- ZnSnO2 (Pm), at 8 GPa: MACE-MPA-0 (machine-learned potential) volume 13.7 Å³/atom
- Sn2SeCTe5 (P3m1): r2SCAN+rVV10 volume 27.9 Å³/atom
- PtF2 (platinum(II) fluoride) (P42/mnm): DFT-r2SCAN volume 14.0 Å³/atom
- delafossite copper tantalum nitride: PET-OMAD-S (machine-learned potential) volume 12.2 Å³/atom; vs observed: volume 12.38 Å³/atom (293 K, diffraction)
- TiSiC2 (P3m1): DFT-PBE volume 11.8 Å³/atom
- MnFe2Ga (I4/mmm): DFT-PBEsol volume 11.2 Å³/atom
- W2SeTe3 (P3m1): PET-OMAD-S+D3(BJ) (machine-learned potential) volume 21.9 Å³/atom
- TiCoSi (P-62m), +1% biaxial strain in the (0001) plane: revPBE volume 13.3 Å³/atom
- InC (P63mc): DFT-r2SCAN volume 16.9 Å³/atom
- spinel cadmium indium selenide: DFT-PBE volume 27.7 Å³/atom
- NaAgSe (P4/nmm), -1.5% biaxial strain in the (001) plane: DFT-PBE volume 22.2 Å³/atom
- YTaO2S2 (R-3m): DFT-PBEsol volume 14.9 Å³/atom
- InAlAs2 (P3m1): DFT-r2SCAN volume 25.5 Å³/atom
- Bi3Se4 (R-3m), -0.8% uniaxial strain along [1-100]: DFT (LDA) volume 27.4 Å³/atom; vs observed: unstrained Bi3Se4 (R-3m): volume 29.67 Å³/atom (diffraction)
- CsPbCl2Br perovskite (P4/mmm), -2.4% biaxial strain in the (100) plane: PET-OMAD-S+D3(BJ) (machine-learned potential) volume 34.2 Å³/atom
- Na4PNF2 (P3m1), at 9 GPa: DFT-PBE volume 13.7 Å³/atom
- RbHgH3 (Pm-3m): PET-MAD-S 1.6 (machine-learned potential) volume 14.1 Å³/atom
- Co2Hg3Tl (Fd-3m): DFT-PBE volume 19.6 Å³/atom
- cuprostibite (dicopper antimonide): DFT-r2SCAN volume 16.2 Å³/atom; vs observed: volume 16.28 Å³/atom (diffraction)
- wurtzite boron nitride, -1% uniaxial strain along [1-100]: DFT (LDA) volume 5.7 Å³/atom; vs observed: unstrained BN (F-43m): volume 5.91 Å³/atom (diffraction)
- rock-salt aluminium nitride: DFT-r2SCAN volume 8.3 Å³/atom; vs observed: AlN (P63mc): volume 10.43 Å³/atom (diffraction)
- FeAl2O4 (ferrous aluminate) (Fd-3m), -2% uniaxial strain along [110]: MACE-MPA-0 (machine-learned potential) volume 10.0 Å³/atom; vs observed: unstrained FeAl2O4 (Fd-3m): volume 9.69 Å³/atom (diffraction)
- cubic Laves phase ZrZn2: DFT-PBEsol volume 16.2 Å³/atom; vs observed: volume 16.86 Å³/atom (diffraction)
- SrAl2ZrO6 (R32), at 8 GPa: DFT-PBEsol volume 9.8 Å³/atom
- Hf6ReGa2 (P-62m): DFT-PBEsol volume 19.3 Å³/atom
- Ag3Au3Sn2 (R3m): DFT-PBE volume 19.8 Å³/atom
- Cr2SeO6 (P42/mnm): PBE+U volume 10.2 Å³/atom
- α-nickel sulphide, +2% uniaxial strain along [1-100]: DFT-PBEsol volume 12.8 Å³/atom; vs observed: unstrained NiS (P63/mmc): volume 13.60 Å³/atom (diffraction)
- AuScSn2O6 (Pmm2), at 10 GPa: DFT-PBEsol volume 12.1 Å³/atom
- Zn4Ta2O9 (P-3c1): PET-MAD-S 1.6 (machine-learned potential) volume 10.9 Å³/atom
- TaWMo (Fmm2), -1.5% biaxial strain in the (001) plane: EAM (force field) volume 16.1 Å³/atom
- Os2Ge3 (P-4c2): DFT-r2SCAN volume 15.5 Å³/atom; vs observed: volume 15.02 Å³/atom (diffraction)